Calculated properties

crystal; symmetry; case; functional; remark; result; observed
orthorhombic Mg3Se2Te; Imm2, No. 44; -; HSE; -; volume 28.5 Å³ per atom; -
B3PAsSb; P3m1; -2.25% biaxial strain in the (0001) plane; PET-MAD-S 1.6 (machine-learned potential); -; "lowest optical phonon at the zone centre (negative if imaginary) 101.2 cm⁻¹; mean lattice thermal conductivity at 300 K 227.0 W/(m K); lattice thermal conductivity across the c axis at 300 K 283.9 W/(m K); lattice thermal conductivity along the c axis at 300 K 113.3 W/(m K); mean lattice thermal conductivity at 300 K with a single isotope of each element 265.1 W/(m K)"; -
orthorhombic HfSnGe2O8; Imm2, No. 44; -; GGA-PBEsol; -; volume 10.9 Å³ per atom; -
PtTe5; P2/m; -; HSE; -; elastic Debye temperature 193.3 K; -
rhombohedral tin titanium selenide SnTi2Se6; R-3, No. 148; -; r2SCAN+D3(BJ); -; density of states within about 0.2 eV of the Fermi level 0.209 states/eV per atom; -
monoclinic KRbCdZn2Se4; Cm, No. 8; in the unit cell of KRbMgZn2Se4; GGA-PBEsol; -; "lowest optical phonon at the zone centre (negative if imaginary) 38.39 cm⁻¹; mean electronic relative permittivity 5.924; long-wavelength refractive index (mean over directions) 2.434"; -
cubic calcium lead fluoride CaPbF6; Fm-3m, No. 225; -; SevenNet-l3i5 (machine-learned potential); -; volume 20.7 Å³ per atom; -
tetragonal intermetallic CrRh4; I4/mmm, No. 139; -; r²SCAN; -; "lattice constant a 2.663 Å; lattice constant c 18.72 Å; density 11.59 g/cm³; mean distance to the nearest neighbour 2.596 Å"; -
tetragonal Cs2SrMnI4Br2; I4/mmm, No. 139; -; LDA; doubtful: it includes the strain energy of another functional's geometry; energy of mixing from Cs2SrMnBr6 and Cs2SrMnI6 in the Fm-3m structure 1.674 meV/atom; -
trigonal copper zirconium phosphide Cu2ZrP2; P-3m1, No. 164; -; HSE; -; lowest optical phonon at the zone centre (negative if imaginary) 111.0 cm⁻¹; -
monoclinic Sb2SO6; C2/c, No. 15; -; MACE-MPA-0+D3(BJ) (machine-learned potential); -; lowest optical phonon at the zone centre (negative if imaginary) 46.16 cm⁻¹; -
chalcopyrite ZnGeN2; -; -; LDA; -; volume 11.1 Å³ per atom; ZnGeN2 (Pna21): volume = 11.40 Å³/atom (diffraction)
ilmenite-type ZnSnO3; -; -; r²SCAN; -; "mean electronic relative permittivity 4.254; long-wavelength refractive index (mean over directions) 2.063; birefringence (extraordinary less ordinary index) -0.071"; -
monoclinic intermetallic Ti5Pb; P2/m, No. 10; -; GAM; -; density of states within about 0.4 eV of the Fermi level 1.342 states/eV per atom; -
BaHfBi2; R-3m; -; r2SCAN+SOC; -; computed band gap 0.00 eV; -
PtGa; Pm-3m; -; PET-OMat-S (machine-learned potential); -; highest zone-centre vibration of the computed cell 168.4 cm⁻¹; -